First-principles data

ordered Y2In0.5Ga0.5N in P-6m2
functional: PBEsol
B0: 93 GPa

orthorhombic Bi2Se3, -0.75% biaxial strain in the (001) plane
functional: GW (G0W0 from r²SCAN)
calculated lowest direct bandgap: 1.490 eV
experiment: unstrained Bi2Se3 (tetradymite, R-3m): band gap = 0.27 eV (298 K)

Li3VO4 (lithium vanadium oxide) in P2/c
functional: PBEsol
V/N: 8.3 Å³ per atom
experiment: Li3VO4 (Pmn21): volume = 10.65 Å³/atom (diffraction)

Ba3InO (barium indium oxide) in Pm-3m
functional: PBEsol
lowest zone-center optical phonon frequency (negative if imaginary): 35.65 cm⁻¹

monoclinic NbTe2, +1.5% uniaxial strain along [010]
functional: r2SCAN
V/N: 27.7 Å³ per atom
experiment: unstrained NbTe2 (C2/m): volume = 26.20 Å³/atom (diffraction)

Pt2Ge2TeSe in P21, +1% uniaxial strain along [010]
functional: r2SCAN
energy difference ΔE with respect to the unstrained lattice: 1.284 meV per atom
applied uniaxial stress (σ > 0 for tension): 2.188 GPa

AgLiAl2Te4 (silver lithium aluminum telluride) in I-4
functional: PBEsol
effective mass of electrons: 0.17 m_e

Mn2Cu9Sb (manganese copper antimonide) in P4/mmm, at 3 GPa
functional: PBEsol
a-axis length: 3.739 Å
cell length c: 10.71 Å
crystallographic density Dx: 8.910 g/cc
mean nearest-neighbor separation: 2.545 Å
min. Mn–1NN distance: 2.521 Å
distance from manganese to the furthest atom in its first coordination sphere: 2.644 Å

NbV3O8 (niobium vanadium oxide) in P2/m
functional: PET-OMat-S (machine-learned potential)
lowest zone-center optical phonon frequency (negative if imaginary): -98.46 cm⁻¹

Ca1 O6 Se1 Ti1 in P312
functional: PBEsol
V/N: 12.0 Å³ per atom

ZnCuMo2O8 (zinc copper molybdenum oxide) in P-1
functional: PBEsol+DMFT
largest long-lived d-shell local moment in the paramagnetic state: 0.828 Bohr magnetons
max. instantaneous d moment: 0.939 Bohr magnetons

MnGe2SSe2 in Imm2
functional: r2SCAN
crystallographic density Dx: 5.172 g/cc
mean nearest-neighbor separation: 2.645 Å
a-axis length: 3.888 Å
lattice constant b: 5.483 Å
cell length c: 11.75 Å
average Mn-site bond length (6 nearest neighbors): 2.718 Å

Cu4 Pb1 S4 Se2 Si1 in Cm
functional: SevenNet-0 (machine-learned potential)
V/N: 20.7 Å³ per atom

ordered Ba0.75Sr0.25NiO2 in Imm2, -1% uniaxial strain along [001]
functional: PBEsol
remark: doubtful
effective mass of electrons: 1.78 m_e

intermetallic Sc2OsAu in P4/mmm
functional: r2SCAN
elastic tensor component C13: 108.2 GPa
elastic tensor component C33: 156.5 GPa
elastic tensor component C44: 64.86 GPa
Poisson's ratio (Voigt–Reuss–Hill average): 0.319
polycrystalline P-wave velocity: 4.356 km s⁻¹
transverse wave speed cT in a polycrystalline solid: 2.248 km s⁻¹

intermetallic Sr2Cu3GaSn4 in P-4m2
functional: PET-MAD-S 1.6 (machine-learned potential)
V/N: 22.6 Å³ per atom

SiCl4 in I-43m, at 0.5 GPa
functional: DD-r²SCANH
remark: doubtful: the result may owe much to the strain of another method's geometry
reflectance at 589 nm: 4.240 %
real part of the complex refractive index at 589 nm: 1.519
real part of the complex refractive index at 193 nm: 1.610

LuFe2CoC (lutetium iron cobalt carbide) in P4/mmm
functional: HLE17
magnetization M: 1.13 μ_B/atom

TaW3Se8 (tantalum tungsten selenide) in Imm2, +1% uniaxial strain along [100]
functional: r²SCAN+rVV10
calculated band gap: 0.00 eV

AuTaH6 in R-3m
functional: SevenNet-0 (machine-learned potential)
remark: doubtful: it relaxed to a cell whose proportions differ from the given one's by over 8%
V/N: 7.4 Å³ per atom

ordered RuAsTe0.5Se0.5 in P-1
functional: r²SCAN+rVV10
remark: doubtful: it includes the strain energy of another functional's geometry
ΔEf: -0.50 eV/atom

FeCoSi (iron cobalt silicide) in Pnma, -1.2% biaxial strain in the (010) plane
functional: r2SCAN
magnetization M: 0.90 μ_B/atom

ordered Ga0.5Al0.5P0.5As0.5 in Pmm2
functional: LDA
remark: without LO-TO splitting
highest Γ-point phonon frequency: 429 cm⁻¹

Hf3 Mo2 Se9 Te1 in P3m1, at 0.5 GPa
functional: r²SCAN+rVV10
V/N: 23.4 Å³ per atom